{"compound": "SrCd2As2", "space_group": "P-3m1", "method": "r²SCAN", "density ρ [g/cm³]": 5.94, "energy above the convex hull of competing phases [meV per atom]": -92, "energy of cohesion [eV/atom]": 2.72}
{"compound": "A15 Mo3Al(111)", "method": "r²SCAN", "work function Φ [eV]": 4.10}
{"compound": "Cu4BiP10(11-20)", "space_group": "R3m", "method": "r²SCAN", "γ_surf [J m⁻²]": 0.63}
{"compound": "Pb3Bi2Po2S4(0001)", "space_group": "R-3m", "method": "r²SCAN+rVV10", "γ_surf [J m⁻²]": 0.18}
{"compound": "LaLuO2", "space_group": "R-3m", "method": "r²SCAN", "E_form [eV/atom]": -3.12}
{"compound": "Li5Cu2Ge2(0001)", "space_group": "P-3m1", "method": "r²SCAN", "r²SCAN adsorption energy E_ads of molecularly adsorbed H2O [eV]": -0.58}
{"compound": "Zr5CSb3", "space_group": "P63/mcm", "system": "no spin", "method": "r²SCAN", "calculated band gap [eV]": 0.00}
{"compound": "K3GdBr6(33-1)", "space_group": "C2", "method": "r²SCAN+rVV10", "γ_surf [J m⁻²]": 0.22}
{"compound": "Sc2TaN3", "space_group": "Pnma", "method": "r²SCAN+rVV10", "atomic volume [Å³ per atom]": 10.8}
{"compound": "stannite Cu2ZnSiTe4", "method": "r²SCAN", "density ρ [g/cm³]": 5.71, "energy above the convex hull of competing phases [meV per atom]": 12, "energy of cohesion [eV/atom]": 3.11, "experiment": "density = 5.77 g/cm³ (stannite, 300 K, X-ray)"}
{"compound": "Ag2CuSbSe4", "space_group": "I-4", "method": "HSE06", "calculated minimum direct band gap [eV]": 0.29}
{"compound": "ZrGeTe4", "space_group": "Cmc2_1", "method": "G0W0@r²SCAN", "calculated G₀W₀ quasiparticle band gap [eV]": 0.66, "experiment": "band gap = 0.5 eV (photoresponse onset)"}
{"compound": "PtSnTe", "space_group": "Pca2_1", "method": "HSE06", "calculated band gap [eV]": 0.16}
{"compound": "TiW7", "space_group": "P4/mmm", "method": "r²SCAN+rVV10", "density ρ [g/cm³]": 17.64, "energy above the convex hull of competing phases [meV per atom]": 0, "energy of cohesion [eV/atom]": 8.03, "DOS at E_F [per eV per atom]": 0.35}
{"compound": "AcZnGa3", "space_group": "I4mm", "method": "r²SCAN+rVV10", "density ρ [g/cm³]": 8.04, "energy above the convex hull of competing phases [meV per atom]": -7, "energy of cohesion [eV/atom]": 3.50, "DOS at E_F [per eV per atom]": 0.26}
{"compound": "γ-Sn3N4", "method": "r²SCAN+rVV10", "density ρ [g/cm³]": 7.47, "energy above the convex hull of competing phases [meV per atom]": 8, "energy of cohesion [eV/atom]": 4.24, "experiment": "density = 7.42 g/cm³ (γ, spinel)"}